crystal, space group, system, experiment, theory, remark, volume per atom [A^3/atom]
tetragonal CHN, I4mm, -, -, r2SCAN+D3(BJ), doubtful: two programs disagree under rVV10, 12.8
TiCoRuCu, F-43m, -, -, HSE06 hybrid DFT, -, 13.4
cubic RhVSb, "F-43m, cubic", at a pressure of 5 GPa, -, MACE-MPA-0 (machine-learned potential), -, 18.1
monoclinic Sb₄S₅, "P2₁, monoclinic", -, -, r2SCAN+D3(BJ), -, 29.3
orthorhombic AlGa₅P₄Sb₂, "Pmm2, orthorhombic", ε_biax = -0.75% in the (001) plane, -, MACE-MPA-0 (machine-learned potential), -, 23.3
tetragonal CuAg₂W, "P4/mmm, tetragonal", -, -, DFT-LDA, -, 14.5
monoclinic Ga₅AsSb₄, "Cm, monoclinic", -, -, DFT (PBEsol), -, 27.3
3R graphite (carbon), -, -, volume = 8.74 Å³/atom (diffraction), rev-vdW-DF2, -, 8.8
ZnInGaTeS3, P1, -, -, HSE06 hybrid DFT, -, 25.2
Tl3GaO4Cl4, Fmm2, -, -, r2SCAN+D4, -, 19.9
Ga3AlN4, R3m, -, -, DFT (PBEsol), -, 11.2
monoclinic BiBa₂SbO₆, "C2/m, monoclinic", uniaxially strained by +2% along [100], unstrained BiBa2SbO6 (C2/m): volume = 15.54 Å³/atom (diffraction), r2SCAN meta-GGA, -, 15.9
chalcopyrite ZnGeAs2, I-42d, -, volume = 22.40 Å³/atom (diffraction), PET-OMat-S (machine-learned potential), -, 23.6
tetragonal In₂Rh, "P4/mmm, tetragonal", -, -, r2SCAN+rVV10, -, 20.9
Mg3HgS2Se2, R3m, -, -, r2SCAN meta-GGA, -, 25.3
hexagonal GaCuBa, "P-6m2, hexagonal", -, -, SevenNet-l3i5 (machine-learned potential), doubtful: it relaxed to a cell whose proportions differ from the given one's by over 8%, 27.2